First-principles data

Crystal; Symmetry; System; Theory; Remark; net magnetic moment μ [μB per atom]; measured
Fe3PdNi2; C2/m; +2% biaxial strain in the (001) plane; WC; -; 1.64; -
Co1 Fe1 Ni1 Pd1; Pmmm, orthorhombic; -; DFT (r2SCAN); -; 1.53; Co1 Fe1 Ni1 Pd1 (alloy, Fm-3m): saturation moment per atom 1.453 μB (50 K, isothermal magnetization)
Mn2CrAs2O9; Iba2; -; DFT (r2SCAN); -; 0.00; -
L12 MnNi₃; Pm-3m, cubic; -; DFT-PBE; -; 1.20; saturation moment per atom 1.1 μB (Cu3Au(L1_2) type, ordered, extrapolated to 0 K, highest reported value)
Co1 F6 Ti1; Fm-3m, cubic; biaxial ε_∥ = -4.5%, (001) plane; AM05; not the ground state; 0.38; -
Al1 Cr2 O6 V1; R3, rhombohedral; biaxial ε_∥ = -1%, (0001) plane; PW91; not the ground state; 0.80; -
RuFe2Ni; P4/mmm; +1% uniaxial strain along [001]; DFT (r2SCAN); -; 1.90; -
Co1 F1 Mg2 O3; Pnma, orthorhombic; -; PBE+U; -; 0.00; -
Co1 Fe3 Ni8; P2/m, monoclinic; -; DFT (r2SCAN); -; 1.40; -
Cr3 Fe3 Sn2; P-6m2, hexagonal; -; DFT-PBE; -; 0.90; -
VS₂ (vanadium disulfide); -; two-dimensional crystal, -1.5% in-plane uniaxial strain perpendicular to the shortest lattice vector; DFT-PBEsol; -; 0.28; -
Li1 P2 Se6 V1; C2, monoclinic; -; DFT (LDA); -; 0.20; -
VSeTe; -; sheet, +0.75% uniaxial strain in its plane, at right angles to a shortest lattice vector; DFT-PBEsol; -; 0.30; -
MnBr₂ (manganese(II) bromide); C2/m, monoclinic; under 1.5 GPa; DFT-PBE; -; 0.00; -
BaSrRu2O6; P4/mmm; -4.5% biaxial strain in the (001) plane, other dimensions held; DFT-PBE; doubtful; 0.26; -
FeGeO₃ (iron metagermanate); C2/c, monoclinic; -; DFT (r2SCAN); -; 0.80; -
Co1 Li6 Pb2; P-62m, hexagonal; -; DFT-PBEsol; -; 0.09; -
Ba1 Ca1 Fe2 O6; P4/mmm, tetragonal; -; LAK; -; 0.80; -
Mn1 Re1 Sb2 Yb1; P3m1, trigonal; under 2 GPa; MS2; 4f moments left out; 0.49; -
Ca2FeO3Cl; -; sheet, -2% biaxial strain in its plane; PW91; -; 0.59; -
Al2 F6 K1 Mo1; Fm-3m, cubic; -; HSE06@PBE; -; 0.30; -
Cu1 Li2 Sb1; Fm-3m, cubic; keeping the NaLi₂Sb lattice; PBE+D4; -; 0.00; -
SbVSe4; P63/mmc; -; vdW-DF-C09; -; 0.17; -
Hf1 O8 Ti1 V2; Pm, monoclinic; -; DFT-PBE; -; 0.17; -
Mn2 Mo1 O7 Ti1; Cm, monoclinic; keeping the Mn₂GeMoO₇ lattice; PBE+U; -; 0.91; -
B2 Cu1 O6 Pb2; R-3m, rhombohedral; under 12 GPa; PW91; -; 0.09; -
Fe1 Li1 O8 S2; C2/m, monoclinic; under 6 GPa; SCAN; -; 0.42; -
Co3 Mo1 Pt3 Ti1; P-4m2, tetragonal; keeping the TiMoRu₃Co₃ lattice; DFT (LDA); -; 0.00; -
Se4 Sn1 V1; P-3m1, trigonal; uniaxial strain ε = +1.5% along [11-20]; LDA (VWN); -; 0.18; -
O8 Ru1 Ta1 Ti2; Pmmm, orthorhombic; -; DFT (r2SCAN); -; 0.09; -
BaRuO₃ (barium ruthenate); Imma, orthorhombic; keeping the SrRuO₃ lattice; HSEsol; -; 0.43; unstrained BaRuO3 (3C cubic perovskite, Pm-3m): saturation moment per atom 0.16 μB
TiF₃ (titanium trifluoride); -; two-dimensional crystal, in-plane ε_xx = ε_yy = -1%; DFT (r2SCAN); -; 0.25; -